Ta4AlC3 (space group P63/mmc)
functional: BEEF-vdW
elastic stiffness c33: 418 GPa
elastic stiffness c44: 140 GPa
elastic stiffness c66: 162 GPa

chalcopyrite AgFeSe2, structure from r2SCAN relaxation
functional: CAM-B3LYP
computed bandgap energy: 4.30 eV
measured: band gap = 0.23 eV (chalcopyrite)

YIG (yttrium iron garnet)
functional: r2SCAN0
bulk modulus K: 176 GPa
measured: bulk modulus = 163.1 GPa (garnet, single crystal, 298 K, from single-crystal stiffnesses)

Fe2As (space group P4/nmm)
functional: r2SCAN+D3
bulk modulus K: 111 GPa
measured: bulk modulus = 168.6 GPa (high-pressure synchrotron X-ray diffraction)

trippkeite (copper(II) metaarsenite)
functional: DFT (PBEsol)
highest zone-center phonon frequency with LO-TO splitting: 750 cm⁻¹

CuSO4 (space group Pnma)
functional: optB86b-vdW
computed minimum direct energy gap: 0.53 eV

NaCl-type rubidium bromide, after r2SCAN+rVV10 structural relaxation
functional: evGW0
computed bandgap energy: 7.73 eV
measured: band gap = 7.2 eV

spinel iron(II) orthogermanate
functional: DFT (PBEsol)
mean atomic volume: 10.3 Å3/atom
measured: volume = 10.63 Å³/atom (diffraction)

farringtonite (magnesium orthophosphate)
functional: vdW-DF2
mean atomic volume: 12.8 Å3/atom
measured: volume = 10.99 Å³/atom (diffraction)

CsGdCdSe3 (space group Cmcm, no. 63)
functional: r2SCANh
mean atomic volume: 32.5 Å3/atom
measured: volume = 31.48 Å³/atom (153 K, diffraction)

chalcopyrite zinc tin diarsenide
functional: OFR2
longitudinal sound velocity: 4.40 km s⁻¹
transverse acoustic velocity: 2.49 km s⁻¹
Debye temperature TD: 280 K
measured: transverse speed of sound = 2.49 km/s, Debye temperature = 271 K (chalcopyrite)

neodymium ditelluride (space group P4/nmm, no. 129)
functional: HSE06+D3
remark: 4f levels left out
computed bandgap energy: 0.00 eV
measured: band gap = 0.48 eV

chromium germanium carbide MAX phase (space group P63/mmc, no. 194)
functional: r2SCANh
lattice parameter along the a axis: 3.029 Å
cell length c: 12.291 Å
measured: a = 2.954, c = 12.08 Å (MAX phase)

spinel tritin tetranitride
functional: RPBE
mean atomic volume: 13.9 Å3/atom

higher manganese silicide Mn15Si26
functional: revPBE+D3
lattice parameter along the a axis: 5.402 Å
cell length c: 63.896 Å
measured: a = 5.52 Å (Nowotny chimney ladder, tetragonal)

tungsten tetrachloride oxide (space group I4, no. 79)
functional: rVV10
remark: without LO-TO splitting
highest-frequency Γ mode without LO–TO splitting: 764 cm⁻¹

BSb (space group F-43m), on the r2SCAN structure
functional: PBE0
computed minimum direct energy gap: 4.13 eV

chromous fluoride (space group P21/c, no. 14)
functional: SCAN
spin magnetic moment of Cr: 3.07 μB
measured: ordered moment = 3.6 μB (for Cr, give or take 0.2, at 1.9 K, by neutron diffraction, on a powder)

pyrite-type nickel disulphide (space group Pa-3, no. 205)
functional: r2SCAN-L
lattice parameter along the a axis: 5.696 Å
measured: a = 5.68 Å (cubic)

BiMg2VO6 (space group Pnma)
functional: DFT-LDA
remark: of the electrons alone, at long wavelengths
n: 2.04
birefringence: 0.140

Ce6Si4S17 (space group P-1, no. 2)
functional: DFT (PBEsol)
magnetic moment: 0.22 μB per atom

skutterudite iridium triarsenide
functional: BEEF-vdW
formation energy per atom: -0.34 eV atom⁻¹

rubidium hexaiodotellurate(IV) (space group Fm-3m, no. 225)
functional: HSEsol
computed bandgap energy: 1.73 eV
measured: Rb2TeI6 (P4/mnc): optical gap = 1.43 eV (optical)

Pb2MnO4 (space group P-421c, no. 114)
functional: optB88-vdW
mean atomic volume: 15.4 Å3/atom
measured: volume = 14.98 Å³/atom (diffraction)

beta′-CuZn
functional: r2SCANh
formation energy per atom: -0.12 eV atom⁻¹
measured: formation enthalpy = -23 kJ/mol

BaCuB2O5 (space group C2, no. 5)
functional: BLYP
spin magnetic moment of Cu: 0.59 μB

Ti2AlN MAX phase
functional: r2SCAN+D4
longitudinal sound velocity: 8.91 km s⁻¹
transverse acoustic velocity: 5.50 km s⁻¹
Debye temperature TD: 769 K
measured: longitudinal speed of sound = 8.7 km/s (polycrystal, ultrasonic pulse echo), transverse speed of sound = 5.328 km/s (polycrystal, resonant ultrasound spectroscopy), Debye temperature = 692 K (211 MAX phase, calorimetric)

NaCl-type ytterbium(II) telluride
functional: B3LYP
computed minimum direct energy gap: 2.33 eV

perovskite calcium metastannate
functional: PET-OMat, Reuss's bound at 300 K, on a structure that the potential relaxed and DFT didn't
bulk modulus K: 134 GPa
measured: bulk modulus = 163 GPa (high-pressure diffraction)

Pb2VO2(SeO3)2Cl (space group P21, no. 4)
functional: rev-vdW-DF2
lattice parameter along the a axis: 8.354 Å
unit-cell parameter b: 5.320 Å
cell length c: 10.687 Å
beta: 111.49 °
measured: a = 8.333, b = 5.317, c = 10.71 Å (single crystal, 293 K, single-crystal X-ray diffraction, on the paper's own axes)

beta-GeS2 (space group P21/c)
functional: vdW-DF2
lattice parameter along the a axis: 6.995 Å
unit-cell parameter b: 16.780 Å
cell length c: 11.699 Å
beta: 91.58 °
measured: a = 6.695, b = 16.037, c = 11.423 Å (monoclinic layered, single crystal, 300 K, single-crystal X-ray diffraction, on the paper's own axes)

barium magnesium tetrafluoride (space group Cmc21, no. 36)
functional: revPBE, Reuss's bound, as under hydrostatic pressure
bulk modulus K: 49 GPa
measured: bulk modulus = 60.65 GPa (orthorhombic, 293 K, adiabatic, Hill average of measured single-crystal constants, ultrasonic pulse)